Simulation summary

crystal; symmetry; case; theory; remark; result; experimental value
Mg3VO4; Pm-3m; -; r²SCAN; -; maximum site-projected spin moment 2.152 μ_B; -
orthorhombic Zr2PbSi; Pmn2_1; -; PET-OMat-S (machine-learned potential); -; volume per atom 21.6 A^3/atom; -
monoclinic Sc2GaAlO6; Cm; [010] axis strained uniaxially by -2%; r²SCAN; -; theoretical minimum direct energy gap 3.422 eV; -
orthorhombic CoTl2O4; Cmcm; -; PBE+U; -; net spin moment 0.43 Bohr magnetons per atom; -
NaLaSn2O6; I-42m; +1% biaxial strain in the (110) plane; MACE-MPA-0 (machine-learned potential); -; volume per atom 13.4 A^3/atom; -
orthorhombic Ba2ZrTiO6; Amm2; biaxial ε_∥ = +3%, (001) plane; GGA-PBEsol; -; electron effective mass m* 1.40 m_e; -
rhombohedral CaZnPI; R3m; -; HSE06@PBE; -; theoretical band gap 2.47 eV; -
Ti4Se3Te5; P3m1; -; rev-vdW-DF2; -; volume per atom 25.3 A^3/atom; -
monoclinic SiGe; Cm; -; HSE06@PBE; -; theoretical band gap 1.02 eV; Si0.5Ge0.5 (alloy, amorphous): optical gap = 1.43 eV (film, hydrogenated a-Si,Ge:H, about 50 at.% Ge, magnetron sputtered, Tauc plot)
TiB; Pnma; +2% biaxial strain in the (100) plane; CHGNet 0.3.0 (machine-learned potential); -; "strain energy per atom 6.040 meV per atom; average in-plane normal stress (+ tensile, − compressive) 4.258 GPa"; -
rhombohedral Ga4AlSbAs4; R3m; -; GGA-PBEsol; -; ΔH_f -0.28 eV/atom; -
trigonal GaInSb2; P3m1; -; DFT-LDA; doubtful; average DOS within approximately ±0.2 eV of the Fermi level 0.029 states/eV per atom; -
α-quartz silica; -; biaxial ε_∥ = -3%, (0001) plane; PET-OMat-S (machine-learned potential); -; volume per atom 12.6 A^3/atom; unstrained SiO2 (P3221): volume = 12.54 Å³/atom (diffraction)
cubic aluminum antimonide (AlSb); F-43m; [001] axis strained uniaxially by +1.5%; GGA-PBEsol; -; "strain energy per atom 1.135 meV per atom; stress along the uniaxial loading direction (positive for tension) 0.829 GPa"; -
Na4Au2CS; Amm2; -; PW91; -; volume per atom 20.3 A^3/atom; -
tetragonal niobium phosphide (NbP); I4_1md; biaxial ε_∥ = -1.6%, (100) plane; GGA-PBEsol; -; "lattice parameter c 11.11 Å; mass density 6.737 g/cc; average nearest-neighbour interatomic distance 2.502 Å; shortest Nb nearest-neighbour distance 2.493 Å; maximum distance from Nb to its first-shell neighbors 2.514 Å; out-of-plane strain normal to (100) 1.442 %"; unstrained NbP (I41md): a = 3.334, c = 11.373 Å (single crystal, single-crystal X-ray diffraction), density = 6.504 g/cm³ (X-ray)